Calculated properties

chalcopyrite AgInSe2 in I-42d, (110) surface, 8.8 Å film / PBE+D3(BJ) (remark: doubtful: it includes the strain energy of another functional's geometry) / surface energy γ: 0.5 J/m^2
BiSb3Se3Te3 in Cm, As substituting for Se (site 2 of 3), 1 in 9 / PBE+D3(BJ) / calculated widest band gap in the vicinity of the Fermi level: 0.291 eV / calculated energy gap between occupied and unoccupied states: 0.000 eV
NbMoN$_2$ in #187 / DFT (PBE) / a-axis lattice constant: 2.959 angstrom / length of lattice vector c: 5.503 angstrom
Sb$_4$SeS$_5$ in #8 / PBE+D3(BJ) / V/N: 24 Å³ per atom
WNbS2Se2 in P-6m2, neutral W interstitial, 24-atom cell / GFN1-xTB (tight binding) / DOS within ~0.4 eV of E$_F$: 0.501 states/eV per atom
monoclinic ZrO2 in P21/c, (001) surface, 7.8 Å film / DFT (r2SCAN) / calculated bandgap: 4.3 eV; vs measured: bulk ZrO2 (P21/c): band gap = 5.5 eV
TiVO$_4$ in #7, (010) surface, t$_{film}$ = 4.6 Å / DFT (PBEsol) / calculated bandgap: 0.0 eV
Ti4CN3 in C2/m / PET-OMat-S (machine-learned potential) / VRH shear modulus G: 172.5 GPa / Young's modulus E in the Hill approximation: 424.4 GPa / Poisson's ratio ν$_H$ in the Hill approximation: 0.230 / polycrystalline longitudinal sound velocity: 9.712 km/s / transverse sound velocity v$_t$ of the polycrystalline aggregate: 5.748 km/s / elastic-constant Debye temperature T$_D$: 887.0 K
HfTeSe in #156 / PBE+D3(BJ) / V/N: 26 Å³ per atom
Sn6TeSSe10, sheet / HSE06@PBE (remark: doubtful) / conduction band minimum below the vacuum level: 5.1 eV
SnSi$_2$ in #119, (100) surface, H-passivated thin film, t = 8.3 Å / DFT (PBE) / calculated minimum vertical band gap: 0.820 eV
InGa$_2$Al$_3$As$_5$P in #8 / DFT (PBEsol) / mean interatomic distance between arsenic and its 4 nearest neighbouring atoms: 2.485 angstrom / mean interatomic distance between phosphorus and its 4 nearest neighbouring atoms: 2.393 angstrom
TiPtGe2 in Pmn21, (100) surface, 3.7 Å film / DFT (PBEsol) / VBM depth below vacuum: 4.3 eV
HfNiGeSi in #11 / PET-OMat-S (machine-learned potential) / frequency of the lowest Γ-point optical mode (negative values denote imaginary frequencies): 70.64 1/cm
NbSnSeS$_3$ in #6 / PET-OMat-S (machine-learned potential) (remark: doubtful: it includes the strain energy of another functional's geometry) / ΔE$_f$: -0.6 eV per atom
tetragonal copper cadmium germanium selenide, (100) surface, t$_{film}$ = 14.3 Å / DFT (PBE) / calculated bandgap: 0.6 eV; vs measured: bulk Cu2CdGeSe4 (α, stannite type, I-42m): band gap = 1.2 eV
Zr$_2$TeSe$_3$, freestanding sheet / DFT (PBEsol) / E$_{mix}$ (reference: ZrSe$_2$ and ZrTe$_2$ sheets of the same type): 0.403 meV/atom
LaYSc$_2$O$_6$ in #8, (010) surface, t$_{film}$ = 6.9 Å / hybrid DFT (HSE06) / VBM depth below vacuum: 5.4 eV
In6Ga6Te2SSe9 in P31m / PBE+D3(BJ) / average electron effective mass: 0.08 m_0
Na4H3F in P4/mmm, (110) surface, 7.1 Å film / HSE06@PBE / calculated bandgap: 4.3 eV
PdPtSe$_2$S$_2$ in #2, freestanding sheet, 2-layer stack / HSE06@PBE / calculated bandgap: 1.8 eV
TiNbB2 in Amm2, Zr substituting for Ti, 1 in 7 / MACE-MPA-0 (machine-learned potential) / substitution energy E$_{sub}$: 0.8 eV
SnS$_2$ (tin disulfide) in #141, indium incorporated on the tin sublattice, site fraction 1/8 / MACE-MPA-0+D3(BJ) (machine-learned potential) / substitution energy E$_{sub}$: 0.3 eV
β-potassium carbonate, neutral interstitial copper, 36 atoms per supercell, pure elements as reference / DFT (PBEsol) / formation enthalpy: 4.1 eV